Simulation summary

At the MACE-MPA-0 (machine-learned potential) level, TaRuPb2O6 (P4/mmm, no. 123) shows a bulk modulus K of 168 GPa.
At the DFT-LDA level, BP (P-6m2) shows a bulk modulus K of 75 GPa. Experimentally, BP (F-43m) has a bulk modulus of 175 GPa (polycrystal, 298 K).
At the DFT (PBEsol) level, YInN2 (P4/mmm) (on the lattice of YScN2) shows a bulk modulus K of 211 GPa.
At the DFT (PBE) level, NiBe (Pm-3m) shows a bulk modulus K of 182 GPa.
According to PET-MAD-S 1.6 (machine-learned potential), AlGa2P2Sb (I-4m2, no. 119) has a bulk modulus K of 68 GPa.
At the DFT (PBEsol) level, CuAu-ordered Ga2AsSb (P-4m2, no. 115) shows a bulk modulus K of 59 GPa.
According to PET-MAD-S 1.6+D3(BJ) (machine-learned potential), CuGaW2O8 (P2) has a bulk modulus K of 163 GPa.
At the SevenNet-0 (machine-learned potential) level, Ge2OF5 (C2/m, no. 12) shows a bulk modulus K of 64 GPa.
At the MACE-MPA-0 (machine-learned potential) level, InB3O6 (C2, no. 5) shows a bulk modulus K of 86 GPa.
According to DFT (PBEsol), Sn2PbBaO6 (P4/mmm, no. 123) has a bulk modulus K of 157 GPa.
According to DFT-LDA, Zn2CdSe3 (P3m1, no. 156) has a bulk modulus K of 65 GPa.
At the SevenNet-l3i5 (machine-learned potential) level, TaHfC2 (P4/mmm, no. 123) shows a bulk modulus K of 288 GPa.
At the SevenNet-0 (machine-learned potential) level, Nb2CTi (R-3m, no. 166) shows a bulk modulus K of 172 GPa.
According to PET-OMAD-S (machine-learned potential), GaInB2N4 (R3m, no. 160) has a bulk modulus K of 214 GPa.
At the DFT (PBEsol) level, face-centered cubic gold shows a bulk modulus K of 168 GPa. In the lab, it shows a bulk modulus of 173.2 GPa (298 K, isothermal).
At the optB88-vdW level, bcc columbium shows a bulk modulus K of 177 GPa. Experiment gives it a bulk modulus of 169 GPa (bcc).
At the DFT (PBE) level, Sb (P6/mmm) (at 1 GPa) shows a bulk modulus K of 61 GPa. In experiments on Sb (rhombohedral, R-3m) at ambient pressure, the bulk modulus is 38.2 GPa.
According to GFN1-xTB (tight binding), Al4P2AsSb (Cm) has a bulk modulus K of 70 GPa.
At the SevenNet-l3i5 (machine-learned potential) level, Ta2VCN2 (P3m1) shows a bulk modulus K of 309 GPa.
According to DFT-LDA, rock-salt PbSe (Fm-3m) has a bulk modulus K of 59 GPa. In experiments on PbSe (Fm-3m), the bulk modulus is 47.9 GPa (rock salt, 298 K, high-pressure neutron powder diffraction).
According to DFT-LDA, In2GaP3 (I-4m2) has a bulk modulus K of 76 GPa.
At the PET-OMAD-S (machine-learned potential) level, PbCaS2 (P4/mmm, no. 123) shows a bulk modulus K of 57 GPa.
According to r2SCAN meta-GGA, YAlN2 (P-6m2) has a bulk modulus K of 155 GPa.
At the r2SCAN meta-GGA level, WTiC (P3m1, no. 156) shows a bulk modulus K of 257 GPa.